Simulation summary

crystal  symmetry  system  experiment  functional  remark  result
Y4BSe3  Cmmm  -  -  r2SCAN+SOC  -  volume 23.1 Å³ per atom
MnFe2Ni3(100) slab  C2/m  14.9 Å thick film  -  DFT-LDA  -  computed band gap 0.00 eV
Mg5Si3  Fmmm  Ge substituting for Si (5-fold site), 1 in 12  -  DFT-LDA  -  density of states within about 0.4 eV of the Fermi level 0.346 states/eV per atom
Ti2TaSn  P4/mmm  -  -  mBEEF  -  density of states within about 0.2 eV of the Fermi level 0.680 states/eV per atom; mean Fermi velocity 3.705 10⁵ m/s
InGa4NAs4(11-20) slab  R3m  7.8 Å thick film  -  HISS  -  ionization energy 5.79 eV
Cs2MnSe2  Ibam  neutral F in an interstitial position (F(i)), vs. pure elements, 30 atoms/cell  -  r2SCAN+rVV10  not the ground state; doubtful: it includes the strain energy of another functional's geometry  formation energy -2.94 eV
HfZr3NbN5  R3m  neutral Zr monovacancy (V(Zr)) (site 1 of 3), simulation box of 30 atoms  -  PBEsol+DMFT  -  largest lasting moment of a d shell in the paramagnet 0.072 μB; largest instantaneous moment of a d shell 1.568 μB
MgSiO3 post-perovskite  Cmcm  Ir substituting for Mg (Ir(Mg)), 1 in every 6 substituted  -  DFT (PBEsol)  -  computed gap between filled and empty levels 0.930 eV
MgZn7SeTe7  Pmm2  -  -  r2SCAN meta-GGA  -  transverse speed of sound in a polycrystal 2.114 km/s; elastic Debye temperature 230.3 K
Cd4Se2STe  Cm  -  -  DFT (PBEsol)  -  volume 28.8 Å³ per atom
CoCu7  P2/m  -  -  r2SCAN meta-GGA  -  density of states within about 0.4 eV of the Fermi level 0.402 states/eV per atom; spin polarisation near the Fermi level -30.19 %; largest spin moment on one atom 1.841 μB
Fe3Co2Pd(110) slab  P4/mmm  7.7 Å thick film  -  optB88-vdW  doubtful: it includes the strain energy of another functional's geometry  surface energy 2.38 J/m²
Sr4CaS5  I4/mmm  (100) surface, 6.3 Å film  -  optB88-vdW  -  electron affinity 2.81 eV
RuSn2  I4/mcm  In substituting for Ru (In(Ru)), 1 in every 8 substituted  -  SevenNet-0 (machine-learned potential)  -  substitution energy 1.75 eV
La3RhAl3Ge2  P31m  -  -  BEEF-vdW  -  density of states within about 0.4 eV of the Fermi level 0.467 states/eV per atom
SrCaAg2  P4/mmm  -  -  r2SCAN meta-GGA  -  lattice constant a 3.806 Å; lattice constant c 7.521 Å; density 5.234 g/cm³; mean distance to the nearest neighbour 3.225 Å; shortest distance between two atoms 3.161 Å
Sr2P2O7  C2/m  Sn substituting for P (Sn(P)), Sn doping level: 25%  -  OFR2  -  net spin moment of the cell 1 μB; largest spin moment on one atom 0.149 μB
V5Al3(100) slab  I-4m2  3.7 Å thick film  -  HSE06 hybrid DFT  -  computed band gap 0.00 eV
Mo2Ge3  C2/m  -  -  PBEsol+DMFT  -  largest lasting moment of a d shell in the paramagnet 0.091 μB; largest instantaneous moment of a d shell 1.756 μB
Sc2Cu6Ge  C2/m  -  -  r2SCAN meta-GGA  -  density of states within about 0.4 eV of the Fermi level 0.497 states/eV per atom
VNbO4  Pmma  Hf substituting for vanadium (Hf(V)), 1 in every 4 substituted  -  r2SCAN meta-GGA  -  net spin moment of the cell 6.999 μB; largest spin moment on one atom 1.451 μB
Ba2CN2BrI  P1  -  -  DFT (PBEsol)  doubtful: it relaxed to a cell whose proportions differ from the given one's by over 8%  hole mass (harmonic mean over directions) 1.385 m_e
Sc2SbTe  R-3m  Zr substituting for Sc (Zr(Sc)), 1 in every 14 substituted  -  r2SCAN+SOC  doubtful: it includes the strain energy of another functional's geometry  substitution energy 1.13 eV
HgO  P3221  Pb substituting for Hg (Pb(Hg)), 1 in every 12 substituted  -  r2SCAN+rVV10  doubtful  substitution energy -1.17 eV
CdZn2Se3  P31m  -  -  HSE06 hybrid DFT  -  lattice constant a 7.152 Å; lattice constant c 6.777 Å; density 5.311 g/cm³; mean distance to the nearest neighbour 2.495 Å; shortest distance between two atoms 2.443 Å
Sc5SiSe4(100) slab  I4/m  17.1 Å thick film  -  DFT (PBEsol)  -  density of states within about 0.2 eV of the Fermi level 0.464 states/eV per atom
Ca3PdCu  P21/m  -  -  DFT (PBEsol)  -  density of states within about 0.2 eV of the Fermi level 0.465 states/eV per atom
CsSnSb(11-20) slab  P63mc  6.7 Å thick film  -  HSE12s  -  computed smallest direct gap 1.023 eV
ScAl5N6  P31m  neutral O in an interstitial position (O(i)), vs. pure elements, 36 atoms/cell  -  DFT (PBEsol)  -  formation energy 0.72 eV
CaLaCuSe2Te  Cmcm  Cl substituting for Te (Cl(Te)), 1 in every 6 substituted  -  HSE06 hybrid DFT  -  computed widest gap near the Fermi level 1.522 eV; computed gap between filled and empty levels 0.000 eV
Mg3N2  Ia-3  -  band gap 2.8 eV (anti-bixbyite)  DFT (PBEsol)  -  computed widest gap near the Fermi level 1.582 eV; computed gap between filled and empty levels 1.582 eV
KGdTe2  R-3m  -  volume 35.66 Å³/atom (diffraction)  SevenNet-0+D3(BJ) (machine-learned potential)  -  volume 34.9 Å³ per atom